Computed values

Ag2AlGaGeO6 (C2, No. 5) by MACE-MPA-0 (machine-learned potential) -> atomic volume 12.9 Å3/atom
Y6WO12 (yttrium tungsten oxide) (R-3, No. 148) by r²SCAN -> atomic volume 13.5 Å3/atom; vs measured: volume 13.48 Å³/atom (diffraction)
Ta-W-Co compound Ta2WCo5 (Pmmm, No. 47), at a pressure of 4 GPa by SevenNet-0 (machine-learned potential) -> atomic volume 12.6 Å3/atom
Sc3InAlN5 (scandium indium aluminum nitride) (R3m, No. 160), (10-10)-plane biaxial strain: +0.75% by GGA-PBEsol -> atomic volume 11.0 Å3/atom
C10H10Cl2HgN6O2 (P-1), at 6 GPa by HSE06+D3(BJ) -> atomic volume 9.0 Å3/atom; vs measured: C10H10Cl2HgN6O2 (P-1) at ambient pressure: volume 11.54 Å³/atom (298 K, diffraction)
C8H7BrO2 (P-1, No. 2), (001)-plane biaxial strain: -1% by r2SCAN+D3(BJ) -> atomic volume 10.3 Å3/atom; vs measured: unstrained C8H7BrO2 (P-1): volume 10.70 Å³/atom (173 K, diffraction)
C6H4S4 (P-1, No. 2) by rVV10 -> atomic volume 14.1 Å3/atom; vs measured: volume 14.46 Å³/atom (100 K, diffraction)
Co-Ni compound Co7Ni (Fm-3m, No. 225) by r²SCAN -> atomic volume 10.7 Å3/atom
BaAg2GeSSe3 (Cm, No. 8), uniaxially strained by -0.75% along [100] by HSE -> atomic volume 26.2 Å3/atom
AlBN2 (P3m1) by r²SCAN -> atomic volume 8.2 Å3/atom
Si5CSn4 (R3m, No. 160) by GFN1-xTB (tight binding) -> atomic volume 22.9 Å3/atom
FePtNi14 (Amm2), -0.75% biaxial strain in the (100) plane by GGA-PBEsol -> atomic volume 10.7 Å3/atom
antiperovskite Sc3InN, uniaxially strained by +1% along [001] by GGA-PBEsol -> atomic volume 17.4 Å3/atom; vs measured: unstrained Sc3InN (Pm-3m): volume 17.60 Å³/atom (diffraction)
CsCu2P (cesium copper phosphide) (I4_1/amd, No. 141), at a pressure of 2 GPa by HSE -> atomic volume 29.4 Å3/atom
BeCdGe2As4 (I-42m, No. 121) by PET-MAD-S 1.6 (machine-learned potential) -> atomic volume 22.5 Å3/atom
Ta-W-Ru compound Ta2W2Ru (I4/mmm, No. 139) by vdW-DF3-opt2 -> atomic volume 16.1 Å3/atom